First-principles data

According to r²SCAN, SrPuRuO6 (strontium plutonium ruthenium oxide) [P-31c] has a CBM effective mass of 11.00 m_e.
At the r²SCAN level, Ti4Nb2Mn intermetallic [C2/m] shows a Mn quadrupolar coupling magnitude of 9.88 MHz and a highest NQR transition frequency for Mn of 2.79 MHz.
According to HSE, NaBeB3O6 [Pna21] has a calculated band gap of 7.2 eV.
At the r²SCAN+rVV10 level, C2H4K2N2O5 [P21/c] shows a volume per atom of 11 Å³/atom. As measured, C2H4K2N2O5 (P21/c) has a volume of 11.82 Å³/atom (150 K, diffraction).
At the r²SCAN level, HfMoGa intermetallic [Imma] shows a number of 5d electrons per hafnium atom in filled states of 2.9, a band center ε_5d − EF of occupied Hf states of -1.94 eV, a number of 4d electrons per molybdenum atom in filled states of 5.4, a band center ε_4d − EF of occupied Mo states of -2.28 eV, a number of 4s electrons per gallium atom in filled states of 1.0 and a band center ε_4s − EF of occupied Ga states of -7.34 eV.
At the r²SCAN+rVV10 level, TlHoGeCl6 [P312] (remark: 4f levels left out) shows a calculated smallest valence-to-conduction band separation at the same k-point of 4.16 eV, a calculated band gap including spin-orbit coupling of 3.80 eV and a calculated direct band gap with SOC of 4.01 eV.
According to r²SCAN+rVV10, C17H13NO5 [P-1] has a nearest-neighbour bond length d(H–O) of 0.98 angstrom, a nearest-neighbour bond length d(C–H) of 1.08 angstrom, a nearest-neighbour bond length d(C–O) of 1.21 angstrom, a nearest-neighbour bond length d(C–N) of 1.31 angstrom and a shortest C–C distance of 1.37 angstrom.
According to r²SCAN, MnGeOS [P4/nmm] has an EFG Vzz (Mn) of 9.83 ×10²¹ V/m², an electric field gradient asymmetry η at the manganese nucleus of 0.00, a Mn quadrupolar coupling magnitude of 78.4 MHz, a highest NQR transition frequency for Mn of 23.5 MHz, an EFG Vzz (Ge) of -9.73 ×10²¹ V/m² and an electric field gradient asymmetry η at the germanium nucleus of 0.00.
According to r²SCAN, Y2RuSn2 intermetallic [Ibam] has a number of 4d electrons per yttrium atom in filled states of 2.0, a band center ε_4d − EF of occupied Y states of -2.01 eV, a number of 4d electrons per ruthenium atom in filled states of 7.5, a band center ε_4d − EF of occupied Ru states of -2.15 eV, a number of 5s electrons per tin atom in filled states of 1.4 and a band center ε_5s − EF of occupied Sn states of -7.54 eV.
At the r²SCAN level, Sc5Ir3 intermetallic [C2/m] shows an average Bader volume of Sc of 11.5 Å³ and an average Bader volume of Ir of 32.2 Å³.
At the r²SCAN level, Zn2SnSiN4 [Pmn21] shows an EFG Vzz (Si) of 0.53 ×10²¹ V/m² and an electric field gradient asymmetry η at the silicon nucleus of 0.12.
According to r²SCAN, TlCr(SeO4)2 [P-3] has a maximum sphere-projected spin moment of 2.40 Bohr magnetons.
At the r²SCAN level, La2Pt4GeSi3 [P-4m2] shows a stiffness coefficient c11 of 235 GPa, a stiffness coefficient c12 of 80.1 GPa, a stiffness coefficient c13 of 125 GPa, a stiffness coefficient c33 of 222 GPa, a stiffness coefficient c44 of 72.2 GPa and a stiffness coefficient c66 of 26.8 GPa.
According to r²SCAN+rVV10, CH3NH3SnI3 [Pm] has an E(VB) − E(VB−1) of 1.79 eV.
At the r²SCAN+rVV10 level, Re3Te4Br [P-1] shows a calculated band gap of 0.6 eV.
According to r²SCAN, Pd8TeSe2 [C2/m] has a number of 4p electrons per selenium atom in filled states of 4.2 and a band center ε_4p − EF of occupied Se states of -5.54 eV.
According to r²SCAN, ZrTi3Ru4 [Pmmm] has a Fermi-level DOS projected onto Zr 4d orbitals (per eV per Zr atom) of 0.19, a Fermi-level DOS projected onto Ti 3d orbitals (per eV per Ti atom) of 0.28 and a Fermi-level DOS projected onto Ru 4d orbitals (per eV per Ru atom) of 0.13.
According to r²SCAN, BaCa2LaIn4 intermetallic [R-3m] has a N(EF) of 0.57 per eV per atom.
According to r²SCAN, Ag3Al4 intermetallic [R-3m] has a bare plasma frequency ωpl of 7.16 eV, an rms band velocity at the Fermi level of 10.6 ×10⁵ m/s, a ρ0 × λ of 10.9 ×10⁻¹⁶ Ω m², a minimum unscreened plasma frequency of 5.77 eV, a Drude plasma energy (maximum over directions) of 7.76 eV and a figure of merit ρλ along the optimal transport axis of 9.64 ×10⁻¹⁶ Ω m².
At the r²SCAN+rVV10 level, La3ZrO (lanthanum zirconium oxide) [Pm-3m] shows a number of 5d electrons per lanthanum atom in filled states of 2.2, a band center ε_5d − EF of occupied La states of -1.33 eV, a number of 4f electrons per lanthanum atom in filled states of 0.2, a band center ε_4f − EF of occupied La states of -1.79 eV, a number of 4d electrons per zirconium atom in filled states of 2.7 and a band center ε_4d − EF of occupied Zr states of -0.82 eV.
At the r²SCAN+rVV10 level, CaTcCl6 (calcium technetium chloride) [C2/m] shows a hole effective mass along the a axis of 7.6 m_e and an effective mass of holes in the b direction of 15 m_e.
According to HSE, AgScTiS4 (silver scandium titanium sulfide) [Imma] has a calculated band gap of 0.6 eV.
According to r²SCAN+rVV10, AgCuSb2Se4 [C2] has a ΔEf of -0.2 eV per atom.
At the r²SCAN level, Zr2Ni2Rh4B [I4/mmm] shows an unscreened Drude plasma frequency ħω_p of 3.24 eV, a minimum principal-axis bare plasma energy ħω_p,min of 2.78 eV, a lowest plasmon energy of 11.67 eV, a solar absorptance at zero transmittance of 45 %, a daylight transmission at 10 nm thickness of 14 % and a bandwidth of hyperbolic dispersion of 0.00 eV.
According to r²SCAN+rVV10, Sb5Se [Imm2] has an average Bader volume of Sb of 29.0 Å³ and an average Bader volume of Se of 28.9 Å³.
At the r²SCAN+rVV10 shifted to the HSE06 gap level, CeAgBr6 (cerium silver bromide) [P-1] shows a calculated absorption onset energy minus bandgap of 0.02 eV, an E_onset (direct absorption, α = 10/μm) of 1.01 eV and an ideal solar conversion efficiency of a 0.5 micron thick PV cell without phonon-assisted absorption of 30.8 %.
At the r²SCAN level, CaNp(PO4)2 [C2] shows an effective density of states for holes at room temperature of 1.1e+21 cm⁻³, a VB1–VB2 splitting in the spin channel of the VBM of 0.08 eV and an absolute energy difference between the majority- and minority-spin VBMs of 0.89 eV.
According to r²SCAN, NbFeRhPt [Pmmm] has a worst-axis ρ0λ of 18.2 ×10⁻¹⁶ Ω m² and a spin polarization of the current of -53 %.
According to r²SCAN, the 237Np Mössbauer parameters of Sr2MgNpS5 (strontium magnesium neptunium sulfide) [Cmc21] has a δIS (Np, rel. to NpAl2) of -3 mm/s.
According to r²SCAN, Zr2MnRu5B2 (zirconium manganese ruthenium boride) [P4/mbm] has a nearest-neighbour bond length d(Ru–B) of 2.20 angstrom, a nearest-neighbour bond length d(Mn–Ru) of 2.61 angstrom and a nearest-neighbour bond length d(Zr–B) of 2.64 angstrom.
According to r²SCAN+rVV10, In2Sn2Bi [P-3m1] has a number of 5s electrons per indium atom in filled states of 1.4, a band center ε_5s − EF of occupied In states of -4.49 eV, a number of 5p electrons per indium atom in filled states of 1.7, a band center ε_5p − EF of occupied In states of -3.95 eV, a number of 5s electrons per tin atom in filled states of 1.7 and a band center ε_5s − EF of occupied Sn states of -6.44 eV.
According to r²SCAN, CrAl3 intermetallic [C2/m] has a Fermi-level DOS projected onto Cr 3d orbitals (per eV per Cr atom) of 0.72 and a Fermi-level DOS projected onto Al 3p orbitals (per eV per Al atom) of 0.19.